First-principles data

- rock-salt CaTe (Fm-3m), +3% biaxial strain in the (110) plane: OFR2 calculated E_g^dir 2.589 eV
- Ra3Sr3S2O4 (P-1): mBEEF calculated E_g^dir 3.079 eV
- In3PAs2 (Pmm2, no. 25): SCAN0 calculated E_g^dir 1.335 eV [experiment: In3PAs2 (alloy, F-43m): band gap 0.7 eV (0 K, transmission edge and photoluminescence)]
- InGaTe2 (R3m): r2SCAN+D4 calculated E_g^dir 0.769 eV
- Cs2SiS3 (C2/m, no. 12): HSE06 calculated E_g^dir 4.074 eV
- CdCl2 (P42/mnm, no. 136): B3PW91 calculated E_g^dir 4.193 eV [experiment: CdCl2 (R-3m): band gap 6.4 eV (single crystal, near-normal-incidence reflectance)]
- Na5NCl2 (R-3m, no. 166): HSE06 calculated E_g^dir 0.544 eV
- Al3P2N (I-4m2, no. 119): WC calculated E_g^dir 0.819 eV